| formula | symmetry | system | theory | remark | result | experiment |
|---|---|---|---|---|---|---|
| HfNb2Mo | F-43m | - | r2SCAN, with independent particles | - | k_film(193 nm) 2.88; index of refraction of the film at 193 nm 1.01; thickness needed to block 193 nm light to OD 3 38 nm | - |
| BaSnS3 | Pnma | - | HSE06 hybrid DFT | - | calculated minimum direct band gap 1.93 eV | - |
| BeSnP2 | I-42d | (102) surface plane | r2SCAN+rVV10 | - | surface energy 1.18 J m⁻² | - |
| ZrNiAl | P-62m | - | r2SCAN meta-GGA | - | incompressibility 148 GPa | - |
| Li2Sn2S3 | C2/m | - | G0W0 from r2SCAN | - | onset energy of fast electron-initiated impact ionization (G0W0) 5.47 eV; calculated G₀W₀ bandgap E_g entering the impact ionisation rates 0.99 eV; G0W0 onset of fast hole-initiated impact ionisation 4.9 eV; G0W0 electron lifetime at 15 eV above the CBM 0.49 fs | - |
| Mo9NiSi6 | I-42m | - | r2SCAN+rVV10 | - | calculated density 8.17 g/cm3; E_hull (compound itself excluded from the hull) 43 meV per atom; E_coh per atom 5.88 eV per atom; density of states at the Fermi level 0.52 per eV per atom | - |
| BeZnPb2As4 | I-4 | temperature: 300 | Boltzmann equation in the hybrid HSE06 | k-mesh untested | mean phonon thermal conductivity at 300 K from Boltzmann transport with the HSE06 hybrid functional 10.30 W m-1 K-1; phonon thermal conductivity κ_ph in the direction where it is lowest, from the Boltzmann equation with HSE06 at 300 K 9.03 W m-1 K-1; max-to-min anisotropy ratio of the phonon thermal conductivity at 300 K from HSE06 BTE calculations 1.21 | - |
| K2CeAg2S4 | C2/m | - | r2SCAN+rVV10 | - | enthalpy of formation -1.30 eV per atom | - |
| Ba2Zn3As2O2 | I4/mmm | - | r2SCAN meta-GGA | - | modulus of rigidity (G) 43 GPa; Young's modulus of elasticity 108 GPa | - |
| NaBi2FeO6 | P2_1 | (001) surface plane | r2SCAN+U | - | surface energy 0.64 J m⁻² | - |
| SrCu2Ga | R-3m | - | r2SCAN, from the Fermi surface | - | ⟨ω_p⟩ 5.78 eV | - |
| BaMg2Al2N4 | Cm | - | r2SCANh | without LO-TO splitting | ω_max(Γ) 748 cm⁻¹ | - |
| Bi2TiO5 | Cmc2_1 | bands: hse06, direction: fastest, kelvin: 600, field: 100, length: 50 | ensemble Monte Carlo (on r2SCAN's valleys corrected by HSE06) | - | electron v_d,max (600 K) 0.798 10⁷ cm/s; applied field at 600 K needed to bring electrons to 90% of their highest drift velocity 490 kV/cm; 600 K electron velocity roll-off from the peak field E_p to 2E_p 19 %; electron v_d at 100 kV/cm, 600 K 0.21 10⁷ cm/s; mean electron energy ⟨E⟩ (F = 100 kV/cm, T = 600 K) 0.101 eV; mean electron velocity over the first 50 nm of travel (E = 100 kV/cm, T = 600 K) 0.21 10⁷ cm/s | - |
| RbThF5 | Pbcm | - | r2SCAN meta-GGA | - | net spin moment 0.00 Bohr magnetons per atom | - |
| Hf2AlN MAX phase | - | - | HSE06 hybrid DFT | - | calculated bandgap energy 0.00 eV | - |
| Na2LiBe2F7 | P-421m | - | r2SCAN meta-GGA | - | incompressibility 42 GPa | - |
| TmLu2Fe9 | R-3m | (10-11) surface | r2SCAN meta-GGA | - | surface energy 1.93 J m⁻² | - |
| MgHg2Te3 | Cc | - | r2SCAN+rVV10 | - | calculated minimum direct band gap 0.67 eV | - |
| rock-salt germanium telluride | - | - | rev-vdW-DF2 | - | net spin moment 0.00 Bohr magnetons per atom | - |
| Ca2AsI | R-3m | - | r2SCAN meta-GGA | - | net spin moment 0.00 Bohr magnetons per atom | - |
| Te2Se | P6_3mc | - | r2SCAN with independent particles and G0W0's gap | - | theoretical maximum solar cell efficiency for a film 100 nm thick 20.1 % | - |
| Cu2In2SeS3 | C2 | - | HSE06 hybrid DFT | - | mean atomic volume 22.3 Å3/atom | - |
| ZnInON | Pmc2_1 | - | r2SCAN meta-GGA | - | modulus of rigidity (G) 45 GPa; Young's modulus of elasticity 122 GPa | - |
| YBiO3 | R3c | - | r2SCAN+rVV10 | - | enthalpy of formation -2.59 eV per atom | - |
| ThMn6Ga2Sn4 | P6/mmm | - | r2SCAN meta-GGA | - | incompressibility 76 GPa | - |
| cadmium stannate | Pbam | carriers: electrons | full matrix elements in PBEsol, on HSE06's bands | - | electron mobility calculated with full electron–phonon matrix elements 350 cm² V⁻¹ s⁻¹ | - |
| IrGa2Si2 | C2/m | - | r2SCAN meta-GGA | - | frequency increase Δω of the highest Raman mode on a linear contraction of 1% 21.2 cm⁻¹ | - |
| lithium triniobate | P2_1/c | - | HSE06 hybrid DFT | - | calculated minimum direct band gap 4.69 eV | band gap = 3.76 eV (powder, diffuse reflectance) |
| NbAu3 | P4/mmm | - | r2SCAN+rVV10 | - | calculated bandgap energy 0.00 eV | - |
| Sc5As4Te | Immm | - | r2SCAN meta-GGA | - | enthalpy of formation -1.55 eV per atom | - |
| Th2AsON | P3m1 | - | HISS | - | calculated electronic band gap at the HISS level 1.76 eV; calculated E_g^dir − E_g (HISS) 0.21 eV | - |
| Zn3MoN4 | Pmn21 | - | Boltzmann equation in r2SCAN | - | coherence fraction κ_C/(κ_P + κ_C) at 300 K from r2SCAN BTE calculations 0.83 %; κ_L,max/κ_L,min at 300 K (r2SCAN, BTE) 1.21; r2SCAN phonon thermal conductivity κ_ph in the direction of poorest heat conduction at 300 K 29.0 W m-1 K-1; average phonon broadening relative to mode frequency at 300 K from the BTE with the r2SCAN functional 1.08 %; average lattice thermal conductivity at 300 K from the Boltzmann transport equation with r2SCAN 31.49 W m-1 K-1 | - |